formula & symmetry & case & experimental value & theory & remark & result \\
\hline
Cd6SSe5 & Cm & bromine dopant on a selenium site (Br(Se)) (site 4 of 5), 1 in 15 & - & GGA-PBE & - & substitution energy 0.41 eV \\
AlN & F-43m & - & AlN (P63mc): formation enthalpy = -318 kJ/mol (298 K, Kubaschewski thermochemical tables) & DFT-LDA & - & energy of formation -1.68 eV per atom \\
CsIO3 & R3m & neutral native iodine interstitial (I(i)), 35-atom cell & - & GGA-PBE & - & net spin moment of the cell 1 μB; largest spin moment on one atom 0.494 μB \\
TaNb5AsP5 & Cm & neutral As-on-Nb antisite (site 5 of 5), 36-atom cell, from the pure elements & - & GGA-PBEsol & doubtful & defect formation energy 4.38 eV \\
Hf2ZrCN2(10-10) surface & P-3m1 & 5.6 Å film & - & GGA-PBEsol & - & work function 3.47 eV \\
Ca12Bi2PSb3O3 & Fmm2 & - & - & SevenNet-0+D3(BJ) (machine-learned potential) & - & shear modulus (Hill average) 20.97 GPa; Young's modulus (Hill average) 54.92 GPa; highest zone-centre vibration of the computed cell 362.8 cm⁻¹; energy of mixing from Ca4BiSbO and Ca4PSbO in the I4mm structure -1.002 meV/atom \\
HInO2(100) surface & Pmn2_1 & 4.9 Å film & - & HSE06@PBE & - & ionization potential 7.45 eV \\
Cu2AlGaO4 & P-3m1 & mercury dopant on a copper site (Hg(Cu)), 1 in 8 & - & rev-vdW-DF2+U & - & net spin moment of the cell 0.936 μB; largest spin moment on one atom 0.234 μB \\
CuPt & P4/mmm & neutral platinum vacancy (V(Pt)) (next to 4 Cu and 8 Pt), 24-atom cell, Pt-rich & - & GGA-PBE & - & defect formation energy 1.06 eV \\
Ba2Se3S & Pc & - & - & MACE-MPA-0+D3(BJ) (machine-learned potential) & - & transverse speed of sound in a polycrystal 1.443 km/s; elastic Debye temperature 152.7 K \\
Pt4Bi7Sb & R3 & - & - & GGA-PBEsol & - & lattice constant a 9.393 Å; lattice constant c 11.76 Å \\
Al2CTe(11-20) surface & R3m & 10.8 Å film & - & GGA-PBE & - & ionization potential 4.60 eV \\
Ni3N & P6322 & (11-20) surface, 6.9 Å film & - & GGA-PBEsol & doubtful: it includes the strain energy of another functional's geometry & surface energy 2.35 J/m² \\
TiSi & Cmmm & neutral titanium vacancy (V(Ti)), 32-atom cell & - & GGA-PBEsol & - & density of states within about 0.4 eV of the Fermi level 0.646 states/eV per atom \\
HfIn & Pnma & - & - & GGA-PBEsol & - & volume 21.9 Å³ per atom \\
SnWS2Se2 & - & sheet & - & GGA-PBE & - & work function 5.69 eV \\
InGaPAs & Pm & (010) surface, 10.2 Å film & - & GGA-PBEsol & - & mean distance to the nearest neighbour 2.417 Å; distance between the film's outermost nuclei 8.948 Å; shortest distance between two atoms 2.319 Å \\
CrFeCoZn(110) surface & F-43m & 8.2 Å film & - & DFT-LDA & doubtful: it includes the strain energy of another functional's geometry & surface energy 2.34 J/m² \\
Ra & Im-3m & (110) surface, 17.9 Å film & - & GGA-PBEsol & - & work function 2.41 eV \\
PbTiSb2 & R3m & neutral titanium-on-lead antisite defect (Ti(Pb)), 28-atom cell, from the pure elements & - & PET-OMat-S (machine-learned potential) & - & defect formation energy 0.33 eV \\
zinc-blende GaP & F-43m & Mg substituting for Ga, 25% Mg & GaP (F-43m): band gap = 2.3 eV (p-type) & rSCAN & - & computed widest gap near the Fermi level 1.499 eV; computed gap between filled and empty levels 0.000 eV \\
ZrTi3O8 & Cm & neutral zirconium vacancy (V(Zr)), 48-atom cell & - & GGA-PBE & doubtful & net spin moment of the cell 2 μB \\
TiVSi4(001) surface & P2/c & 4.1 Å film & - & GGA-PBE & - & density of states within about 0.2 eV of the Fermi level 0.729 states/eV per atom \\
K4Mg3NiF12 & Im-3m & - & - & optB86b-vdW+U & - & net moment 0.10 μB per atom \\